Experiment gives Fe4O5 (Cmcm) a volume of 9.94 Å³/atom (diffraction). PET-OMat-S (machine-learned potential) gives Fe4O5 [I4/m] a mean atomic volume of 11.8 Å³/atom. In the lab, MoN (P63mc) at ambient pressure shows a volume of 10.01 Å³/atom (diffraction). PBEsol gives δ-molybdenum mononitride [No. 186] (at 15 GPa) a mean atomic volume of 9.5 Å³/atom. PET-OMAD-S (machine-learned potential) gives AgLaSe3Sr [No. 12] (-1.5% (010) biaxial strain) a strain energy per atom of 2.000 meV atom⁻¹ and an average of the two in-plane principal stresses (tension taken as positive) of -0.832 GPa. optB88-vdW predicts that GePb3Se4 [No. 166] (fixed Pb3SnSe4 cell) has a calculated band-gap energy of 0.48 eV. MACE-MPA-0 (machine-learned potential) gives BaO3Sr3 [No. 44] a mean atomic volume of 29.0 Å³/atom. PET-MAD-S 1.6 (machine-learned potential) gives Al6HfSc2Zr3 [No. 5] a mean atomic volume of 19.1 Å³/atom. MS0 predicts that CdHgMg2Se4 [No. 143] (remark: doubtful: it includes the strain energy of another functional's geometry) has an energy relative to the ordered P3m1 structure of 0.315 meV atom⁻¹. N12 gives AlNY3 [No. 221] a Poisson's ratio (Voigt–Reuss–Hill average) of 0.209, a longitudinal wave velocity of the polycrystalline aggregate of 6.260 km s⁻¹, a transverse sound velocity v_t of the polycrystalline aggregate of 3.796 km s⁻¹ and a θ_D^el of 452.0 K.